Computed values

## Rb4GeP4Se12 (#29)
HSEsol results
length of lattice vector a: 14.439 Å
cell parameter along the b axis: 7.334 Å
cell length c: 24.261 Å
observed: a = 14.188, b = 7.357, c = 24.291 Å (293 K, diffraction, on the paper's own axes)

## B2 TlBr
RPBE results
speed of sound for longitudinal waves: 1.68 km s⁻¹
transverse sound velocity: 0.764 km s⁻¹
Debye temperature θD: 66.6 K
observed: longitudinal speed of sound 2.13 km/s (298 K), transverse speed of sound 1.096 km/s (CsCl type, single crystal, 298 K, Hill average of single-crystal constants, ultrasonic pulse), Debye temperature 116 K (cubic, single crystal)

## Cr2MgO4 (#63)
rev-vdW-DF2 results
compression modulus: 193 GPa
observed: bulk modulus 185.4 GPa (with its pressure derivative fixed at 4, by x-ray diffraction under pressure)

## ferrosilite (FeSiO3) (#61)
HSEsol, Reuss's bound, as under hydrostatic pressure results
compression modulus: 86 GPa
observed: bulk modulus 101 GPa (295 K, Voigt-Reuss-Hill average of measured elastic constants)